DFT results

Q: What does PET-OMAD-S (machine-learned potential) give for Zr2S [P6_3/mmc, #194]?
A: The VRH shear modulus G is 48.04 GPa, the aggregate Young's modulus Y (VRH) is 126.0 GPa, the C11 is 152.7 GPa, the C12 is 73.74 GPa, the C13 is 86.66 GPa and the C33 is 219.9 GPa.

Q: What does DFT-PBEsol give for Na3TeO3F3 [R3] (at 6 GPa)?
A: The mean atomic volume is 12 A^3/atom.

Task: estimate the DFT (LDA) result for WRh2Al [P4/mmm].
Answer: mean atomic volume 14 A^3/atom

Task: estimate the DD-PBE0 result for CsKAuP [P21/m].
Answer: calculated energy gap 1.7 eV

Task: estimate the DFT (r2SCAN) result for CdAlSbSe [R3m, #160] (-3.6% biaxial strain in the (0001) plane, other dimensions held).
Answer: average nearest-neighbor distance 2.504 Å, shortest Se–neighbor distance in the first coordination shell 2.392 Å and longest center-to-vertex distance in the Se coordination polyhedron 2.644 Å

Q: What does DFT-PBEsol give for TaF2Cl2 [P2/c, #13] (at 4.5 GPa)?
A: The calculated energy gap is 0.0 eV.

Task: estimate the MACE-MPA-0 (machine-learned potential) result for BeSeO4 [I-4, #82].
Answer: enthalpy of formation -1.5 eV per atom
As measured, BeSeO4 (phase not stated) has a formation enthalpy of -892.4 kJ/mol, or -1.542 eV/atom (298 K).

Q: What does hybrid DFT (HSE06) give for Ge2STe [Cm] (+1.5% biaxial strain in the (100) plane, other dimensions held)?
A: The calculated energy gap is 1.1 eV.

Task: estimate the DFT (r2SCAN) result for ZnAs2 [I4_122, #98] (remark: without LO-TO splitting).
Answer: top zone-centre optical mode 266 1/cm

Q: What does hybrid DFT (HSE06) give for K5H4Cl [Immm] (remark: without LO-TO splitting)?
A: The top zone-centre optical mode is 728 1/cm.

Q: What does r²SCAN+D3(BJ) give for HfZrTiSe6 [Cm, #8]?
A: The enthalpy of formation is -1.5 eV per atom.

Q: What does PET-OMAD-S (machine-learned potential) give for Cd2Zn4S3Se3 [P3m1, #156] (+1% biaxial strain in the (10-10) plane) (remark: without LO-TO splitting)?
A: The top zone-centre optical mode is 315 1/cm.

Q: What does DFT (r2SCAN) give for Ir2RhCu [I-4m2, #119]?
A: The DOS within ~0.2 eV of EF is 0.964 states/eV per atom, the mean Fermi velocity ⟨vF⟩ is 3.869 10⁵ m/s, the direction-averaged Drude plasma frequency is 5.958 eV, the in-plane Drude plasma frequency is 6.855 eV, the free-carrier plasma energy in the c direction is 3.539 eV and the direction-averaged ρλ is 6.839 10⁻¹⁶ Ω m².

Task: estimate the BEEF-vdW result for SrZn2 [P6/mmm].
Answer: DOS within ~0.2 eV of EF 0.739 states/eV per atom, mean Fermi velocity ⟨vF⟩ 5.711 10⁵ m/s, direction-averaged Drude plasma frequency 5.712 eV, in-plane Drude plasma frequency 5.983 eV, free-carrier plasma energy in the c direction 5.126 eV and direction-averaged ρλ 11.06 10⁻¹⁶ Ω m²

Q: What does DFT (r2SCAN) give for GaAl2P3 [Immm, #71]?
A: The DOS within ~0.2 eV of EF is 0.392 states/eV per atom, the VRH shear modulus G is 42.54 GPa, the aggregate Young's modulus Y (VRH) is 112.5 GPa, the ν (Hill average) is 0.322, the polycrystalline P-wave velocity is 6.638 km s⁻¹ and the polycrystalline transverse sound velocity is 3.404 km s⁻¹.

Task: estimate the HSEsol result for CaTi2Pt2 [I4/mmm, #139].
Answer: mean atomic volume 20 A^3/atom

Q: What does hybrid DFT (HSE06) give for dhcp Pd [P63/mmc] (-0.8% uniaxial strain along [11-20])?
A: The mean atomic volume is 15 A^3/atom.
Experimentally, unstrained Pd (Fm-3m) has a volume of 14.71 Å³/atom (diffraction).

Task: estimate the hybrid DFT (HSE06) result for In3Al2P2As3 [Imm2, #44] (+3% shear strain between [100] and [001]) (remark: without LO-TO splitting).
Answer: top zone-centre optical mode 404 1/cm

Task: estimate the hybrid DFT (HSE06) result for BaCa2Ta2O8 [R3m] (remark: doubtful).
Answer: directional harmonic mean hole mass ⟨1/mh*⟩⁻¹ 2.620 m_0

Q: What does hybrid DFT (HSE06) give for Zr2VMo [Fm-3m, #225] (remark: not the ground state)?
A: The magnetization M is 1.0 Bohr magnetons per atom.

Task: estimate the MACE-MPA-0 (machine-learned potential) result for Be5STe4 [Imm2, #44].
Answer: mean atomic volume 21 A^3/atom

Q: What does DFT (r2SCAN) give for Ga2Al3Sb5 [I-4m2, #119]?
A: The mass per unit volume is 4.710 g/cc, the average nearest-neighbor distance is 2.666 Å, the lattice parameter a is 4.361 Å, the cell length c is 30.74 Å and the mean distance d_avg of the 4 nearest atoms from the Sb site is 2.668 Å.

Q: What does WC give for Cd3S2Se [Immm, #71]?
A: The DOS within ~0.2 eV of EF is 0.190 states/eV per atom.

Task: estimate the DFT (r2SCAN) result for ZnSc4P4S [R3m, #160].
Answer: enthalpy of formation -1.1 eV per atom

Task: estimate the DFT (r2SCAN) result for V2MoRu [P4/mmm, #123].
Answer: enthalpy of formation -0.3 eV per atom

Q: What does DFT-PBEsol give for ZrNbAl4 [P6/mmm, #191] (remark: doubtful: the cell is unstable against strain in DFT)?
A: The C11 is 128.1 GPa, the C12 is 147.2 GPa, the C13 is 90.70 GPa, the C33 is 198.1 GPa and the C44 is 78.53 GPa.

Task: estimate the DFT (r2SCAN) result for Cu2AlBS4 [I-4].
Answer: mean atomic volume 16 A^3/atom

Task: estimate the HISS result for Sr6Cu2AuBi3 [Immm, #71].
Answer: mean atomic volume 32 A^3/atom

Q: What does DFT (LDA) give for Ti3Pt [Pm-3n, #223] (+2% biaxial strain in the (111) plane)?
A: The DOS within ~0.2 eV of EF is 1.187 states/eV per atom, the E_strained − E_unstrained is 7.891 meV/atom and the average in-plane normal stress (+ tensile, − compressive) is 4.373 GPa.

Q: What does DFT (r2SCAN) give for BaAs2B2O7 [R32, #155] (on the lattice of BaSb2B2O7) (remark: doubtful)?
A: The εs is 12.

Q: What does rev-vdW-DF2 give for PtPdNi2Si2 [P4mm]?
A: The DOS within ~0.2 eV of EF is 0.166 states/eV per atom.

Q: What does hybrid DFT (HSE06) give for InBr [Cmcm, #63] (on the lattice of InI)?
A: The calculated smallest direct gap is 2.518 eV.
As measured, unstrained InBr (Cmcm) has a smallest direct gap of 2.33 eV (2 K, polarised reflection).